First-principles data

Compound, Symmetry, System, Functional, Remark, Maximum zone-center phonon frequency (no LO-TO splitting) [cm-1], observed
SrIrRhS₆, "P312, #149", -, PBEsol, without LO-TO splitting, 356, -
LaScGa₂, "P4/mmm, #123", "ε_[001] = +1%, uniaxial", PET-MAD-S 1.6 (machine-learned potential), without LO-TO splitting, 188, -
Pt₅Mg, "P4/mmm, #123", in the Pt₅Ag lattice, HSE06, without LO-TO splitting, 286, -
TaGe, "P6̄m2, #187", -, PBEsol, without LO-TO splitting, 281, -
Fe3NiB2, Fmm2, -, SevenNet-l3i5 (machine-learned potential), without LO-TO splitting, 480, -
Sc2TeSe3, P1, -, PET-OMat-S (machine-learned potential), without LO-TO splitting, 272, -
Rh3Sn, Pm-3m, -, LDA, without LO-TO splitting, 229, -
Mg₂Cd₂HgSeTe₄, "Cm, #8", -3% biaxial strain parallel to (010), PBEsol, without LO-TO splitting, 292, -
LaPtAs, I41md, -, HSE06, without LO-TO splitting, 235, -
cubic hafnium dioxide, -, -, PET-OMat-S (machine-learned potential), without LO-TO splitting, 569, HfO2 (P21/c): highest zone-centre phonon 773 cm⁻¹ (Raman scattering)
MgZn2O3, Pmn21, -, r²SCAN, without LO-TO splitting, 609, -
Na₂Ca₂SbBi, "P4mm, #99", -, PBEsol, without LO-TO splitting, 206, -
lithium sodium sulfate (NaLiSO₄), "I4̄, #82", -, r²SCAN, without LO-TO splitting, 1116, -
W₂P₃, "P6₃/mmc, #194", -, r²SCAN+D3(BJ), without LO-TO splitting, 401, -
CsHSe, "Ama2, #40", -, PET-MAD-S 1.6 (machine-learned potential), without LO-TO splitting, 2386, -
HgSnAs2, I-42d, -, PET-OMat-S (machine-learned potential), without LO-TO splitting, 209, -
CsRbCa2Sb2, P4mm, -, PBEsol, without LO-TO splitting, 194, -
NiAuIn₂, "R3m, #160", -, PET-OMat-S (machine-learned potential), without LO-TO splitting, 211, -
MgSnSe₂, "P3̄m1, #164", -, PBEsol, without LO-TO splitting, 252, -
MgSnBr6, R-3, -, PBEsol, without LO-TO splitting, 226, -
TiSe2I2, C2/m, on the lattice of ZrSe2I2, rVV10, without LO-TO splitting, 306, -
Ga₂Se₂Te, "R3̄m, #166", -, r²SCAN+rVV10, without LO-TO splitting, 236, -
Ag₁₀InSn, "C2/m, #12", -, r²SCAN, without LO-TO splitting, 158, -
germanium(IV) sulfide (GeS₂), "P3₁21, #152", -, r²SCAN, without LO-TO splitting, 408, -